{"compound": "C18H12Br4", "space_group": "P-1", "system": "at 8 GPa", "method": "rVV10", "atomic volume [A^3/atom]": 9.5}
{"compound": "tetragonal Pd2CuIn", "space_group": "No. 123", "method": "WC", "electronic DOS in a window of about ±0.2 eV centered on the Fermi energy [states/eV per atom]": 0.211, "Fermi velocity averaged over the Fermi surface [10⁵ m/s]": 6.099}
{"compound": "rhombohedral SrBr2", "space_group": "No. 166", "method": "HSE06+D3", "atomic volume [A^3/atom]": 37.9, "observed": "SrBr2 (P4/n): volume 32.08 Å³/atom (diffraction)"}
{"compound": "monoclinic Zr4PSe5", "space_group": "No. 12", "method": "r2SCAN", "shortest bond length from Se to its first coordination sphere [Å]": 2.671, "longest Se bond length in the first coordination shell [Å]": 2.775}
{"compound": "triclinic Cr3As2O8", "space_group": "No. 2", "method": "r²SCAN+rVV10", "remark": "not the ground state", "largest single-site spin moment (m_max) [Bohr magnetons]": 3.257}
{"compound": "rhombohedral Ba2CoB2O6", "space_group": "No. 166", "system": "+3.6% (0001) biaxial strain", "method": "PBEsol", "spin polarisation near the Fermi level [%]": -99.97, "largest single-site spin moment (m_max) [Bohr magnetons]": 2.582, "ΔE vs. the undeformed cell [meV per atom]": 27.04, "half-trace of the in-plane stress tensor (compression negative) [GPa]": 9.855}
{"compound": "orthorhombic Pt6InGe", "space_group": "No. 69", "method": "SevenNet-0 (machine-learned potential)", "lowest zone-centre optic mode frequency (negative when imaginary) [cm^-1]": -68.10}
{"compound": "AgCuCdSiTe4", "space_group": "I-4", "system": "+0.8% biaxial strain in the (001) plane", "method": "r2SCAN", "calculated min. direct gap [eV]": 0.584}
{"compound": "monoclinic Zr2PtNiSi4", "space_group": "No. 6", "method": "r2SCAN", "shortest bond length from Ni to its first coordination sphere [Å]": 2.377, "longest Ni bond length in the first coordination shell [Å]": 2.514}
{"compound": "tetragonal CaP2O4", "space_group": "No. 139", "method": "TASK", "direction-averaged hole mass mh (harmonic mean) [m0]": 0.729}
{"compound": "monoclinic Hg3AsCl3", "space_group": "No. 6", "method": "PET-OMAD-S (machine-learned potential)", "formation energy from the elements [eV/atom]": -0.42}
{"compound": "orthorhombic Cs2Na2NiPdSe4", "space_group": "No. 25", "method": "r²SCAN+rVV10", "direction-averaged hole mass mh (harmonic mean) [m0]": 1.816}
{"compound": "monoclinic Mg4SSe2Te", "space_group": "No. 5", "method": "GW (G₀W₀@HSE06)", "calculated band gap [eV]": 3.89}
{"compound": "cubic Cs2TlCrF6", "space_group": "No. 225", "method": "r2SCAN", "VRH Poisson's ratio": 0.327, "longitudinal wave speed cL in a polycrystal [km/s]": 3.401, "polycrystalline transverse sound velocity [km/s]": 1.725, "elastic-constant Debye temperature TD [K]": 214.7}
{"compound": "triclinic C8H6N2O2Te4", "space_group": "No. 2", "system": "at a pressure of 1.5 GPa", "method": "r²SCAN+D3(BJ)", "density ρ [g/cm^3]": 3.883, "average nearest-neighbor distance ⟨dNN⟩ [Å]": 1.367, "mean first-shell distance at the Te site [Å]": 2.059}
{"compound": "tetragonal YVNO", "space_group": "No. 123", "method": "TPSS", "calculated band gap [eV]": 0.59}
{"compound": "orthorhombic MnGa2SbO8", "space_group": "No. 65", "method": "TM", "remark": "doubtful: it includes the strain energy of another functional's geometry", "formation energy from the elements [eV/atom]": -1.69}
{"compound": "monoclinic Ni3Co2", "space_group": "No. 15", "method": "HSEsol", "calculated band gap [eV]": 0.00}
{"compound": "tetragonal CaRhCoP2", "space_group": "No. 119", "method": "PET-OMat-S (machine-learned potential)", "formation energy from the elements [eV/atom]": -0.89}
{"compound": "cubic LaAlF6", "space_group": "No. 225", "system": "+2% uniaxial deformation along [110]", "method": "rSCAN", "ΔE vs. the undeformed cell [meV per atom]": 0.863, "uniaxial stress (tension positive) [GPa]": 0.902}
{"compound": "monoclinic CdScAlS2Te2", "space_group": "No. 5", "method": "PET-OMat-S (machine-learned potential)", "bulk modulus [GPa]": 25}
{"compound": "monoclinic Ba2MnB2O6", "space_group": "No. 12", "system": "magnetic moments reversed on every other (001) plane", "method": "DD-RSH-CAM", "largest single-site spin moment (m_max) [Bohr magnetons]": 4.687}
{"compound": "SiI4", "space_group": "I-43m", "method": "r²SCAN+D3(BJ)", "remark": "doubtful: two programs disagree under rev-vdW-DF2", "atomic volume [A^3/atom]": 49.7, "observed": "SiI4 (Pa-3): volume 42.98 Å³/atom (diffraction)"}
{"compound": "cubic Mo7Co", "space_group": "No. 229", "method": "PET-OMat-S (machine-learned potential)", "longitudinal wave speed cL in a polycrystal [km/s]": 6.056, "polycrystalline transverse sound velocity [km/s]": 3.136, "elastic-constant Debye temperature TD [K]": 421.6}